First-principles data

FeIr<sub>3</sub> [Pm-3m, no. 221]
functional: revPBE
remark: not the ground state
calculated band gap: 0.0 eV

Cd3ZnO4 [P-1], Cm order
functional: PBE0
calculated band gap: 1.7 eV
measured: Cd3ZnO4 (alloy, Fm-3m): optical gap 2.8 eV

zinc-blende ZnS, (001) in-plane biaxial strain of -1%
functional: HSE06@PBE
calculated band gap: 3.4 eV
measured: unstrained ZnS (sphalerite, F-43m): band gap 3.6 eV (at Γ)

Hf<sub>3</sub>Ta<sub>2</sub>Se<sub>8</sub>Te<sub>2</sub> [P3m1, no. 156], at a pressure of 0.5 GPa
functional: GGA-PBEsol
calculated band gap: 0.0 eV

Mg<sub>3</sub>Hf<sub>2</sub>O<sub>7</sub> [Cmc2<sub>1</sub>, no. 36], (001) in-plane biaxial strain of +1.5%
functional: vdW-DF-C09
calculated band gap: 4.2 eV

LaAlP<sub>2</sub> [P3m1, no. 156]
functional: GW (G0W0 from PBE)
calculated band gap: 1.1 eV

CaAl<sub>2</sub>HfO<sub>6</sub> [R32, no. 155], at a pressure of 5 GPa
functional: r²SCAN
calculated band gap: 4.6 eV

AuIn3 [P63/mmc], on the lattice of NiIn3
functional: GGA-PBEsol
calculated band gap: 0.0 eV

HfZrN<sub>2</sub> [Cm, no. 8]
functional: rSCAN
calculated band gap: 0.0 eV

KLaHfSnO6 [F-43m]
functional: HSE06@PBE
remark: doubtful
calculated band gap: 6.9 eV

Cd<sub>2</sub>SnZnO<sub>4</sub> [Pmm2, no. 25]
functional: PBE+D3
calculated band gap: 0.9 eV

CuIn [P4/mmm], started as P4/mmm
functional: r²SCAN
calculated band gap: 0.0 eV

Ba<sub>2</sub>TaZrO<sub>6</sub> [P4/mmm, no. 123]
functional: GGA-PBEsol
calculated band gap: 0.0 eV

MgTe [P63mc], +2% uniaxial strain along [11-20]
functional: HSE06@PBE
calculated band gap: 3.2 eV
measured: unstrained MgTe (phase not stated): band gap 3.49 eV

AlN (aluminium nitride)
functional: GW (G0W0 from PBE)
calculated band gap: 6.0 eV
measured: band gap 6.2 eV (adamantine, 300 K)

SnPt2S2Te3Se, sheet, -1.2% uniaxial strain along a shortest lattice vector
functional: r2SCAN+rVV10
calculated band gap: 1.3 eV